Simulation summary

Formula  Symmetry  Case  Functional  Remark  Result  measured
AgCuZnSnTe₄  I4̄  point defect Ga_Zn, substitution level 1/5  r²SCAN  -  calculated gap between filled and empty levels 0.000 eV  -
Ta2CrCo3  R-3m  Mn substituting for Co, 1 in 12  r²SCAN  -  substitution energy 0.1 eV  -
Co2B  I4/mcm  -  LDA  -  density of states within about 0.4 eV of the Fermi level 1.114 states/eV per atom; spin polarisation near the Fermi level -45.29 %; largest spin moment on one atom 0.882 μB  ordered moment 0.764 μB (for Co, saturation magnetization)
wolframite-type ScTaO₄  P2/c  -  r²SCAN  -  calculated band gap 4.6 eV  -
SrLaAgIn  -  slab model of the (110) surface, ~8 Å thick  HSE06  -  calculated band gap 0.0 eV  -
pyrite-type SiN₂  -  point defect Cd_Si, substitution level 1/16  r2SCAN+rVV10  -  substitution energy 8.3 eV  -
NbNi₃  R3̄m  (0001) face, 12.8 Å thick  PBEsol  -  work function 5.0 eV  -
rhombohedral BiAlO₃  -  point defect Te_Al, substitution level 1/8  SevenNet-0 (machine-learned potential)  -  substitution energy 7.7 eV  -
CaHgSn  P6₃mc  (101̄0) face, 16.6 Å thick  HSE12s  -  density of states within about 0.2 eV of the Fermi level 0.262 states/eV per atom  -
Au₂Cu₄Sn₅Bi  P3m1  -  rVV10  -  density of states within about 0.4 eV of the Fermi level 0.369 states/eV per atom  -
ordered Ta₀.₅Nb₀.₅N  P3̄m1  neutral point defect Vac_N, 36-atom simulation cell, with respect to the elemental phases  PBEsol  -  formation energy 4.0 eV  -
Ag2Cu3F8  C2/m  (110) surface, 5.1 Å film  r²SCAN  -  ionization potential 6.5 eV  -
Sc₃Cu₂Al  P4/mmm  (101) face, 9.2 Å thick  PBEsol  -  density of states within about 0.2 eV of the Fermi level 1.161 states/eV per atom  -
Ti₄CoNiAl₅  Pm  -  PBEsol  -  longitudinal speed of sound in a polycrystal 7.163 km/s; transverse speed of sound in a polycrystal 4.183 km/s; elastic Debye temperature 558.8 K  -
La2ZnN2  I4/mmm  Ga substituting for Zn, 1 in 5  BEEF-vdW  -  density of states within about 0.4 eV of the Fermi level 0.295 states/eV per atom  -
PdAl₂  Fm3̄m  (110) face, 6.2 Å thick  r²SCAN  doubtful  density of states within about 0.2 eV of the Fermi level 0.610 states/eV per atom  -
In₆GaPAs₆  R3m  neutral point defect Ga_As (site 1 of 6), 42-atom simulation cell  AM05  doubtful  net spin moment of the cell 0.272 μB; largest spin moment on one atom 0.044 μB  -
Rh3Ni  Pmmm  (110) surface, 6.5 Å film  r²SCAN  -  net magnetic moment 0.8 μB per atom  -
Ag₂CdBr₄  Fmm2  -  PBEsol  -  calculated band gap 1.5 eV  -
La₃IrNi₂Sn₃  P31m  neutral point defect Ir_La, 27-atom simulation cell  HSE06  -  density of states within about 0.4 eV of the Fermi level 0.383 states/eV per atom  -
Co₃PtPd₂  C2/m  -  EAM (force field)  without LO-TO splitting  highest zone-center phonon frequency 264 cm⁻¹  -
Sr₂Mn₂OSe₂F₂  I4/mmm  -  PBEsol+DMFT  -  largest lasting moment of a d shell in the paramagnet 4.788 μB; largest instantaneous moment of a d shell 4.811 μB  -
SrSn2Te3  Pmc21  (110) surface, 12.1 Å film  BEEF-vdW  -  ionization potential 4.7 eV  -
ordered Sn₀.₅Ge₀.₅Sb₂Te₄  C2/m  two-dimensional crystal, 2 ML  r2SCAN+rVV10  -  mean electron effective mass 0.09 electron masses  -